First-principles data

crystal	space group	system	theory	calculated minimum direct band gap [eV]	experiment
CaCo2O4	Cmcm	-0.75% biaxial strain in the (001) plane	r2SCAN	0.951	-
tetragonal O8STe3Y8	P4/mmm, #123	-	PBE0@PBE	3.325	-
NaScZr2O6	I-42m	-	PBE	3.129	-
orthorhombic ordered Sn0.25Ge0.25Si0.5O2	Immm, #71	lattice fixed to that of TiGeSi2O8	r2SCAN+rVV10	3.910	-
tetragonal ordered Hf0.25Zr0.75O2	P-42m, #111	-	HSE06@PBE	6.232	-
β-NaS	-	-1.5% biaxial strain parallel to (11-20)	GW (G0W0@PBEsol)	2.858	-
Ge3Si3N8	P-6	+3% biaxial strain in the (0001) plane	RPBE	2.603	-
rhombohedral ordered ZnS0.5Se0.5	R3m, #160	uniaxial ε_[1-100] = +2.25%, ε⊥ = 0	HSE06@PBE	2.230	-
anatase-type ZrO2	I41/amd	+1.5% uniaxial strain along [001]	r2SCAN	4.752	unstrained ZrO2 (monoclinic, P21/c): smallest direct gap 5.3 eV (electron energy loss spectroscopy)
trigonal Se	P3221, #154	uniaxial [11-20] strain of +1.5%	PBE+D3(BJ)	0.542	unstrained Se (P3221): smallest direct gap 1.95 eV (at an unstated temperature)
MoS4Se2W2	-	2D sheet	HSE06@PBE	2.361	-
trigonal ordered Cd0.5Zn0.5O	P3m1, #156	lattice fixed to that of MgZnO2	HSE06	0.810	-
trigonal SSeZr	P3m1, #156	-	WC	1.178	-
HfPtSe2Te2	-	2D sheet	HSE06@PBE	1.130	-
orthorhombic AsGa2InP2	Imm2, #44	-	PBEsol	0.671	-
AlCuTe2	-	2D sheet, uniaxial strain of +3% in the sheet plane, transverse to the shortest primitive vector	PW91	0.638	-